First-principles data

r²SCAN gives the Sn(PO4)(OH)·H2O(120) surface in P2_1/c, monoclinic a γ_surf of 0.4 J m-2.
r²SCAN gives the (10-2) surface of BiNbO4 in P-1 a γ_surf of 0.7 J m-2.
r²SCAN predicts that MgAg2SiS4 in I-42m, tetragonal has a mean atomic volume of 22 Å³ per atom.
r²SCAN gives ZnCs2GeSe4 in C2, monoclinic a G of 7 GPa and a Young's modulus of elasticity of 18 GPa.
r²SCAN predicts that ZnCdMg2Te4 in I-4, tetragonal has a ρ of 4.65 g cm⁻³, a signed distance to the hull of all other phases (positive above) of 10 meV atom⁻¹ and a cohesive energy per atom of 2.68 eV/atom.
r²SCAN predicts that Ge3N4 in P-6, hexagonal has a G of 73 GPa and a Young's modulus of elasticity of 175 GPa. As measured, Ge3N4 (Fd-3m) has a shear modulus of 188 GPa (laser ultrasonics).
HSE06 gives Nb8BeCa7F48 in P1, triclinic a computed VBM–CBM gap of 1.9 eV.
rev-vdW-DF2 predicts that CuLi2Cs3SeS2 in Pmmn, orthorhombic has a mean atomic volume of 26 Å³ per atom.
PBEsol gives ScGe2 in Cmcm, orthorhombic a bulk modulus of 90 GPa.
r²SCAN gives Zr2SiSe in Cmcm, orthorhombic a surface energy weighted by Wulff facet area fractions of 0.48 J m-2, an area fraction of the dominant facet family in the Wulff shape of 70 %, a flatness of the Wulff polyhedron of 4.85, an elongation of the equilibrium crystal shape of 1.02, a Wulff crystal sphericity of 0.61 and a 5 nm particle formation energy of -1.113 eV/atom.
r²SCAN predicts that the (0001) surface of RaSc2Os in R-3m has a γ_surf of 0.4 J m-2.
r²SCAN predicts that BeTbP in P6_3/mmc, hexagonal has a formation energy from the elements of -1.1 eV/atom.
r2SCAN+rVV10 gives BaPaW2N6 in P4/mmm a magnetic moment of 0.0 μB per atom.
HSE06, as a correction to r2SCAN+rVV10 predicts that the ZnYTlS3(010) surface in Cmcm, orthorhombic has an E_vac − EC (HSE06) of 1.87 eV.
r²SCAN gives RhIrPt in P-3m1 a ρ of 18.83 g cm⁻³, a signed distance to the hull of all other phases (positive above) of 10 meV atom⁻¹, a cohesive energy per atom of 6.11 eV/atom and a DOS at EF of 1.19 per eV per atom.
r²SCAN gives In5Zn2Pd4Ni13N4 in P4/mmm, tetragonal a mean atomic volume of 12 Å³ per atom.
r²SCAN predicts that CoZrGe in Pnma, orthorhombic has a mean atomic volume of 16 Å³ per atom.
r²SCAN gives Sn2Na4Si3O12 in R-3c, rhombohedral a mean atomic volume of 12 Å³ per atom.
HSE06 gives NbMgTl3K8O3F12 in I4mm, tetragonal a computed min. direct gap of 3.98 eV.
HSE06 gives AlP in Pbca a computed min. direct gap of 2.78 eV. When AlP (zincblende, F-43m) is measured, the smallest direct gap is 3.62 eV (300 K, excitonic gap, photoluminescence).
r2SCAN+D4 predicts that La3As2Cl2 in R-3m, rhombohedral has a mean atomic volume of 30 Å³ per atom.
HSE06 predicts that Mg3B2N4 in P4_2/nnm, tetragonal has a magnetic moment of 0.0 μB per atom.
HSE06 predicts that alpha-HfSrSe3 has a computed VBM–CBM gap of 0.9 eV.
r2SCAN+U gives V4CdMg3F16 in Cmm2, orthorhombic a mean atomic volume of 12 Å³ per atom.